Computed values

Formula  Space group  Case  Functional  Remark  Result  experiment
Cd1 Hg1 S1 Se1  R3m  (0001)-plane biaxial strain: -3%  PW91  -  calculated band gap 0.00 eV  -
CdSbSnI  Pmmn  at 2 GPa  PBE+D3(BJ)  -  volume 28.5 Å³ per atom  -
Br1 I1 Na6 O2  P4/mmm  -  DFT-r2SCAN  doubtful: it includes the strain energy of another functional's geometry  energy of formation -1.56 eV per atom  -
CdGa2SnSb4  Cm  -  DFT-PBE  doubtful: it includes the strain energy of another functional's geometry  energy of formation -0.06 eV per atom  -
Ta2O5  Cmmm  +1% uniaxial strain along [010]  DFT (LDA)  -  volume 13.5 Å³ per atom  unstrained Ta2O5 (Pmmm): volume 12.73 Å³/atom (diffraction)
Ba3 O6 Y2  I4/mmm  -  HSEsol  -  calculated band gap 3.99 eV  -
Fe3 Ni3 Se4  Cm  -  PET-OMat-S (machine-learned potential)  -  energy of formation -0.06 eV per atom  -
titanium  Fm-3m  -  revPBE  -  bulk modulus 103 GPa  Ti (P63/mmc): bulk modulus 107.7 GPa (293 K)
O6 Pb2 Sn1 Ti1  P4mm  -  DFT-PBEsol  -  lowest optical phonon at the zone centre (negative if imaginary) 27.32 cm⁻¹  -
zinc-blende SiGe  -  -  DFT-r2SCAN  -  energy of formation 0.02 eV per atom  -
Hf2 K1 La1 O6  Pmm2  -  DFT-PBE  -  density 7.425 g/cm³; mean distance to the nearest neighbour 2.191 Å; lattice constant a 4.111 Å; lattice constant b 8.297 Å; lattice constant c 4.138 Å; mean distance from the Hf site to its 6 nearest neighbours 2.080 Å  -
Mg1 O2 Zn1  Cm  Cm ordering, 50% unlike pairs  RPBE  -  energy relative to the Cm order with 56% unlike pairs 1.193 meV/atom  -
Cr1 Nb1 Te4  -  2D form  DFT-HSE06  -  calculated band gap 0.00 eV  -
Al2 Ge2 La1  P-3m1  (0001)-plane biaxial strain: -1.5%  DFT-PBEsol  -  strain normal to the (0001) plane 1.375 %  -
bismuth tungstate  Cmce  +1% [001] uniaxial strain  DFT-PBEsol  -  calculated band gap 0.62 eV  -
Cl1 Cs1 H1 K1  P4mm  +2.4% [001] uniaxial strain, lateral dimensions fixed  DFT-PBEsol  -  calculated band gap 2.87 eV  -
Ga2NAs  Pm  on the lattice of Ga2NP  DFT (LDA)  -  calculated band gap 0.00 eV  -
Al1 As3 In2  P3m1  -  vdW-DF2  -  shear modulus (Hill average) 24.70 GPa; Young's modulus (Hill average) 62.03 GPa; elastic constant C11 78.87 GPa; elastic constant C12 26.15 GPa; elastic constant C13 20.70 GPa; elastic constant C33 87.72 GPa  -
Pb1 Sn1 Te2  P4/mmm  +1.6% [001] uniaxial strain  WC  doubtful: the gap is so narrow that the bands may be crossed or inverted  calculated smallest direct gap 0.085 eV  -
SrZnVO4  I4mm  -  DFT-PBE  -  net moment 0.11 μB per atom  -
Al2SeS  R3m  -  rSCAN  -  calculated band gap 1.58 eV  -
delafossite copper indium oxide  -  (10-10)-plane biaxial strain: +0.8%  DFT-PBE  -  volume 14.4 Å³ per atom  unstrained CuInO2 (R-3m): volume 13.60 Å³/atom (diffraction)
In8SeSTe6  Cmm2  at 1 GPa  DFT-r2SCAN  -  volume 30.8 Å³ per atom  -
Pd3P2S8  P-3m1  -  rev-vdW-DF2  -  calculated smallest direct gap 1.423 eV  -